Computed values

Compound & Symmetry & System & Theory & Calculated band gap [eV] & expt. \\
\hline
orthorhombic platinum(IV) sulfide (PtS$_2$) & Pbca, orthorhombic & free-standing 2D crystal, 3 layers & TPSS & 1.46 & PtS2 (1T layered, P-3m1): band gap 1.03 eV (few layers, film, 3.8 nm, 77 K, STS) \\
tetragonal MgAg$_2$GeO$_4$(100) surface & I$\bar{4}$, tetragonal & 12.5 Å film & r2SCAN & 0.86 & - \\
tetragonal Pb$_3$SnSe$_3$Te(110) surface & P4mm, tetragonal & 12.6 Å film & HSE06 & 0.80 & - \\
tetragonal ordered ZrIn$_{0.5}$Al$_{0.5}$(100) surface & I$\bar{4}$m2, tetragonal & 10.4 Å film & HSE06 & 0.00 & - \\
rhombohedral Co$_4$Pd(10$\bar{1}$1) surface & R$\bar{3}$m, rhombohedral & 6.6 Å film & r2SCAN & 0.00 & - \\
tetragonal CaNbGe & I4/mmm, tetragonal & - & vdW-DF2 & 0.00 & - \\
orthorhombic La$_2$RhSn$_4$(110) surface & Amm2, orthorhombic & 6.5 Å film & optB88-vdW & 0.00 & - \\
trigonal CsYMnBr$_6$(11$\bar{2}$0) surface & P312, trigonal & 3.5 Å film & r²SCAN+rVV10 & 3.17 & - \\